{"compound": "clausthalite (PbSe)", "system": "substitutional bismuth on the lead site, 12.5% Bi-doped", "experiment": "undoped PbSe (cubic, Fm-3m): band gap 0.28 eV (298 K)", "method": "HSE", "calculated largest spacing between adjacent energy levels near the Fermi level [eV]": 0.450, "calculated gap between the highest occupied and lowest unoccupied levels [eV]": 0.000}
{"compound": "low cristobalite (O2Si)", "experiment": "O2Si (amorphous, fused silica): band gap 9.0 eV (298 K)", "method": "AM05", "calculated largest spacing between adjacent energy levels near the Fermi level [eV]": 5.813, "calculated gap between the highest occupied and lowest unoccupied levels [eV]": 5.813}
{"compound": "A-type La2O3", "experiment": "band gap 5.4 eV", "method": "PBE0@PBE", "calculated largest spacing between adjacent energy levels near the Fermi level [eV]": 6.354, "calculated gap between the highest occupied and lowest unoccupied levels [eV]": 6.354}
{"compound": "InN4Sc2Y", "space_group": "P2/m", "system": "neutral antisite scandium on the yttrium sublattice, cell size N_atoms = 32", "method": "GGA-PBEsol", "calculated largest spacing between adjacent energy levels near the Fermi level [eV]": 0.710, "calculated gap between the highest occupied and lowest unoccupied levels [eV]": 0.710}
{"compound": "ISbSe", "space_group": "Pnma", "system": "substitutional tellurium on the iodine site, 25% Te-doped", "experiment": "undoped ISbSe (Pnma): band gap 1.71 eV", "method": "r²SCAN+D4", "calculated largest spacing between adjacent energy levels near the Fermi level [eV]": 1.249, "calculated gap between the highest occupied and lowest unoccupied levels [eV]": 0.000}
{"compound": "ZnSb2O4", "space_group": "P42/mbc", "method": "HSE06+D3(BJ)", "calculated largest spacing between adjacent energy levels near the Fermi level [eV]": 3.816, "calculated gap between the highest occupied and lowest unoccupied levels [eV]": 3.816}
{"compound": "Hf2GeSiO8", "space_group": "I-4", "system": "Zr substituting for Hf (site 2 of 2), 1 in 4", "method": "LDA+U", "calculated largest spacing between adjacent energy levels near the Fermi level [eV]": 4.088, "calculated gap between the highest occupied and lowest unoccupied levels [eV]": 4.088}
{"compound": "β-N4Si3", "experiment": "N4Si3 (amorphous): band gap 5.0 eV (approximate value)", "method": "PBEsol+D3", "calculated largest spacing between adjacent energy levels near the Fermi level [eV]": 4.030, "calculated gap between the highest occupied and lowest unoccupied levels [eV]": 4.030}
{"compound": "AlGa3P4", "space_group": "Pmm2", "system": "substitutional indium on the gallium site (site 2 of 2), 1 out of 12", "method": "LDA", "calculated largest spacing between adjacent energy levels near the Fermi level [eV]": 1.467, "calculated gap between the highest occupied and lowest unoccupied levels [eV]": 1.467}
{"compound": "Sb4Se3Te3", "system": "substitutional sulfur on the tellurium site (site 3 of 3) in a sheet, 1 out of 6", "method": "TPSS", "calculated largest spacing between adjacent energy levels near the Fermi level [eV]": 0.502, "calculated gap between the highest occupied and lowest unoccupied levels [eV]": 0.502}
{"compound": "Br6CsRbSn", "space_group": "F-43m", "system": "neutral antisite rubidium on the cesium sublattice, cell size N_atoms = 36", "method": "HSE06@PBE", "remark": "doubtful", "calculated largest spacing between adjacent energy levels near the Fermi level [eV]": 2.294}
{"compound": "BaSrTi2O6", "space_group": "Cm", "experiment": "Ba0.5Sr0.5TiO3 (alloy, Pm-3m): optical gap 3.2 eV (film, spin-coated at 8000 rpm on Si(100), annealed 850 C, reflectance Tauc plot)", "method": "GGA-PBE", "calculated largest spacing between adjacent energy levels near the Fermi level [eV]": 1.972, "calculated gap between the highest occupied and lowest unoccupied levels [eV]": 1.972}
{"compound": "Al3GaN4", "space_group": "P-43m", "system": "neutral vacant nitrogen site, cell size N_atoms = 32", "experiment": "Al0.75Ga0.25N (alloy, wurtzite, P63mc): band gap 5.25 eV (film, 300 K, deep-UV photoluminescence)", "method": "HSE", "calculated largest spacing between adjacent energy levels near the Fermi level [eV]": 2.651, "calculated gap between the highest occupied and lowest unoccupied levels [eV]": 0.224, "net spin magnetisation per cell [μ_B]": 1, "largest single-site spin moment (m_max) [μ_B]": 0.200}
{"compound": "O4SiSn", "space_group": "P2", "method": "PBEsol0", "calculated largest spacing between adjacent energy levels near the Fermi level [eV]": 4.676, "calculated gap between the highest occupied and lowest unoccupied levels [eV]": 4.676}
{"compound": "BiSbSeTe2", "system": "isolated sheet", "method": "GGA-PBE", "calculated largest spacing between adjacent energy levels near the Fermi level [eV]": 0.713, "calculated gap between the highest occupied and lowest unoccupied levels [eV]": 0.713}
{"compound": "S2SeTeW2", "space_group": "P3m1", "system": "neutral antisite selenium on the tellurium sublattice, cell size N_atoms = 24", "method": "revTPSS", "calculated largest spacing between adjacent energy levels near the Fermi level [eV]": 0.619, "calculated gap between the highest occupied and lowest unoccupied levels [eV]": 0.619}
{"compound": "Si", "space_group": "P-1", "system": "neutral vacancy (site 1 of 4), cell size N_atoms = 32", "experiment": "undoped Si (phase not stated): band gap 1.12 eV (indirect, intrinsic)", "method": "mBJ", "calculated largest spacing between adjacent energy levels near the Fermi level [eV]": 0.575, "calculated gap between the highest occupied and lowest unoccupied levels [eV]": 0.575}
{"compound": "BaO3Ti", "space_group": "Pm", "experiment": "BaO3Ti (P4mm): band gap 3.2 eV (undoped)", "method": "HSE", "calculated largest spacing between adjacent energy levels near the Fermi level [eV]": 3.258, "calculated gap between the highest occupied and lowest unoccupied levels [eV]": 3.258}
{"compound": "tetragonal NiO6Sr2W", "experiment": "band gap 3.3 eV (powder, UV-vis diffuse reflectance)", "method": "GGA-PBE", "calculated largest spacing between adjacent energy levels near the Fermi level [eV]": 1.242, "calculated gap between the highest occupied and lowest unoccupied levels [eV]": 1.242}
{"compound": "Ge3N8Si3", "space_group": "R-3m", "system": "neutral antisite silicon on the germanium sublattice, cell size N_atoms = 28", "method": "r²SCAN", "calculated largest spacing between adjacent energy levels near the Fermi level [eV]": 2.299, "calculated gap between the highest occupied and lowest unoccupied levels [eV]": 2.299}
{"compound": "AlN", "space_group": "F-43m", "system": "substitutional selenium on the nitrogen site, 1 out of 16", "experiment": "undoped AlN (zincblende, F-43m): band gap 5.34 eV", "method": "LDA", "remark": "doubtful", "calculated largest spacing between adjacent energy levels near the Fermi level [eV]": 1.980}
{"compound": "GeSi2N4", "space_group": "P21/m", "system": "Se substituting for N (site 3 of 4), 1 in 16", "method": "HSE06@PBE", "calculated largest spacing between adjacent energy levels near the Fermi level [eV]": 1.734, "calculated gap between the highest occupied and lowest unoccupied levels [eV]": 0.878, "net spin magnetisation per cell [μ_B]": 1, "largest single-site spin moment (m_max) [μ_B]": 0.186}
{"compound": "Al2GaIn2Sb5", "space_group": "Cm", "method": "GGA-PBEsol", "calculated largest spacing between adjacent energy levels near the Fermi level [eV]": 0.345, "calculated gap between the highest occupied and lowest unoccupied levels [eV]": 0.345}
{"compound": "cubic O3SrTi", "space_group": "Pm-3m", "system": "neutral vacant oxygen site, cell size N_atoms = 40", "experiment": "undoped O3SrTi (Pm-3m): band gap 3.2 eV (powder, photoelectrochemical photocurrent spectrum)", "method": "GGA-PBE", "remark": "doubtful: the moment doesn't fit the electron count, so bands are partly filled on this k-mesh", "calculated largest spacing between adjacent energy levels near the Fermi level [eV]": 1.669, "calculated gap between the highest occupied and lowest unoccupied levels [eV]": 0.000}
{"compound": "zinc-blende GeSi", "system": "substitutional gallium on the silicon site, 12.5% Ga-doped", "experiment": "Si0.5Ge0.5 (alloy, amorphous): optical gap 1.45 eV (film, hydrogenated a-Si,Ge:H, about 50 at.% Ge, glow discharge, Tauc plot)", "method": "LDA", "calculated largest spacing between adjacent energy levels near the Fermi level [eV]": 0.264, "calculated gap between the highest occupied and lowest unoccupied levels [eV]": 0.000}
{"compound": "γ-N5P3", "experiment": "N5P3 (amorphous): optical gap 5.1 eV (film, approximate value)", "method": "r²SCAN", "calculated largest spacing between adjacent energy levels near the Fermi level [eV]": 3.263, "calculated gap between the highest occupied and lowest unoccupied levels [eV]": 3.263}
{"compound": "AlGeNa3Se", "space_group": "Cc", "system": "neutral interstitial selenium, cell size N_atoms = 24", "method": "HSE", "calculated largest spacing between adjacent energy levels near the Fermi level [eV]": 0.924, "calculated gap between the highest occupied and lowest unoccupied levels [eV]": 0.924}
{"compound": "SnPtS2Se2", "space_group": "P2/m", "system": "neutral S-on-Se antisite, 24-atom cell", "method": "HSE06@PBE", "calculated largest spacing between adjacent energy levels near the Fermi level [eV]": 0.862, "calculated gap between the highest occupied and lowest unoccupied levels [eV]": 0.862}
{"compound": "IK", "space_group": "Immm", "system": "substitutional tellurium on the iodine site, 25% Te doping, -2.25% biaxial strain in the (110) plane", "experiment": "undoped IK (rocksalt, Fm-3m): band gap 6.2 eV", "method": "RPBE+D3", "calculated largest spacing between adjacent energy levels near the Fermi level [eV]": 3.270, "calculated gap between the highest occupied and lowest unoccupied levels [eV]": 0.000}
{"compound": "Cd5Zn5S2Te8", "space_group": "P1", "system": "Mg substituting for Zn (site 1 of 5), 1 in 10", "method": "HSE", "calculated largest spacing between adjacent energy levels near the Fermi level [eV]": 1.254, "calculated gap between the highest occupied and lowest unoccupied levels [eV]": 1.254}
{"compound": "GaAl2AsSb2", "space_group": "Pm", "method": "HSE06@PBE", "calculated largest spacing between adjacent energy levels near the Fermi level [eV]": 0.981, "calculated gap between the highest occupied and lowest unoccupied levels [eV]": 0.981}
{"compound": "3R-GaSe", "system": "neutral interstitial selenium, biaxial ε_∥ = +2% on (0001), 64 atoms/cell", "experiment": "undoped GaSe (R3m): band gap 2.1 eV (Photoluminescence)", "method": "HSE06@PBE", "calculated largest spacing between adjacent energy levels near the Fermi level [eV]": 0.838, "calculated gap between the highest occupied and lowest unoccupied levels [eV]": 0.838}